DFT results

Crystal; Symmetry; System; Functional; Remark; Magnetic moment [μB per atom]; measured
FeMn; R-3m; -; PBEsol+SOC; -; 0.11; -
InPtU; P-62m; (10-10)-plane biaxial strain: +4.5%; DFT-LDA; -; 0.71; unstrained InPtU (Fe2P type, P-62m): saturation moment per atom = 0.0833 μB (polycrystal, 4.2 K, spontaneous moment)
MnI2; C2/m; -; optB86b-vdW; -; 0.00; -
AuCrSc2C; Cmmm; ↑↑↓; r²SCAN; doubtful; 0.15; -
Al2Np; Fd-3m; -; PBEsol+SOC; -; 1.20; saturation moment per atom = 0.4033 μB (bulk magnetization)
Cr4ZrSe8; P-3m1; on the lattice of Cr4TiSe8; r²SCAN; -; 0.88; -
Ni9FeNb2; P4/mmm; -; HISS; -; 0.59; -
kagome Sn6Mn6Lu; -; -; GGA-PBE; -; 0.99; -